Calculated properties

DFT-HSE06 run on NaBiHf₂O₆ in Imm2, #44 finished: volume = 13 Å^3/atom
DFT-HSE06 run on HfVCS in P6̄m2, #187, keeping the HfNbCS lattice finished: DOS within ~0.2 eV of E_F = 0.344 states/eV per atom
DFT-PBEsol run on antiperovskite Mn4N in Pm-3m, +0.5% uniaxial strain along [001] (remark: doubtful) finished: lowest ω_opt(Γ) (< 0 if imaginary) = 113.5 cm⁻¹
optB88-vdW run on Ba₂CuAgC in P4/mmm, #123 finished: calculated bandgap = 0.0 eV
rigid-ion Morse (force field) run on MgAl₂O₄ in Cmcm, #63, uniaxially strained by +0.75% along [100] finished: volume = 9 Å^3/atom; vs experiment: unstrained MgAl2O4 (Fd-3m): volume = 9.42 Å³/atom (diffraction)
vdW-DF3-opt2 run on TaNi₂As₂ in P3̄m1, #164 finished: volume = 15 Å^3/atom
MS-PBEl run on PdCo₂InSb in P3m1, #156 finished: ΔE_f = -0.1 eV per atom
HSE06+D3(BJ) run on Sb₂Se₃ in C2/m, #12 finished: calculated bandgap = 0.4 eV; vs experiment: Sb2Se3 (orthorhombic, Pnma): band gap = 1.2 eV (0 K, approximate)
DFT (LDA) run on Li₂CaOS in P4/mmm, #123 (remark: without LO-TO splitting) finished: highest-frequency Γ mode without LO–TO splitting = 530 cm⁻¹
PET-OMat-S (machine-learned potential) run on Be₂Si₂P₃Sb in C2, #5 (remark: without LO-TO splitting) finished: highest-frequency Γ mode without LO–TO splitting = 571 cm⁻¹
evGW0@r2SCAN run on SrMg₂AsSb in P3m1, #156 finished: calculated bandgap = 1.9 eV
SOGGA run on BaIrAsO6 in P312 finished: volume = 14 Å^3/atom
DFT-r2SCAN run on TiTa2Nb3C3 in R3 finished: calculated bandgap = 0.0 eV
WC run on RbKZn₂As₂ in P3̄m1, #164 finished: CBM effective mass = 0.04 m0
rev-vdW-DF2 run on Li₂HgSiSe₄ in I4̄2m, #121 finished: polycrystalline shear modulus in the Voigt-Reuss-Hill approximation = 14.73 GPa, VRH Young's modulus = 38.95 GPa, C11 = 53.79 GPa, C12 = 34.61 GPa, C13 = 28.45 GPa
DFT-PBEsol run on TiNbGeC in P6₃mc, #186 finished: bulk modulus B = 187 GPa
DFT-r2SCAN run on BaSrPdZn in R3m, #160, keeping the BaSrPdAl lattice finished: electron-phonon resistivity at 300 K = 36 μΩ-cm
DFT (LDA) run on Sn₂TiS₂Se₄ in P3m1, #156 finished: calculated smallest valence-to-conduction band gap at the same k-point = 0.254 eV
rVV10 run on WHf₂S₅Te in P3m1, #156 (remark: without LO-TO splitting) finished: highest-frequency Γ mode without LO–TO splitting = 389 cm⁻¹
WC run on VPt in Pm-3m, on the lattice of VRu (remark: doubtful) finished: DOS within ~0.2 eV of E_F = 1.699 states/eV per atom, Fermi velocity averaged over the Fermi surface = 3.402 10⁵ m/s, spin polarization ratio near the Fermi energy = 26.27 %
HISS run on AgInTe2 in I-42d, at 0.5 GPa (remark: without LO-TO splitting) finished: highest-frequency Γ mode without LO–TO splitting = 175 cm⁻¹; vs experiment: AgInTe2 (I-42d) at ambient pressure: highest zone-centre phonon = 168 cm⁻¹ (far-infrared reflectivity)
DFT-PBEsol run on Zn₂Hg₂SSeTe₂ in Fmm2, #42 finished: polycrystalline shear modulus in the Voigt-Reuss-Hill approximation = 18.70 GPa, VRH Young's modulus = 50.19 GPa, highest zone-center phonon frequency of the computed cell = 261.9 cm⁻¹, enthalpy of mixing ΔH_mix from the I4̄2m end members Hg₄SSeTe₂ and Zn₄SSeTe₂ = 13.05 meV per atom, ν_VRH = 0.342, longitudinal wave velocity of the polycrystalline aggregate = 3.371 km s⁻¹
rSCAN run on BeZnS₂ in P4̄m2, #115, +3% biaxial (001) strain at constant perpendicular cell length finished: strain energy E_s = 17.02 meV per atom, mean in-plane normal stress in the tension-positive convention = 5.133 GPa
CHGNet 0.3.0 (machine-learned potential) run on MnGe in P213 (remark: without LO-TO splitting) finished: highest-frequency Γ mode without LO–TO splitting = 187 cm⁻¹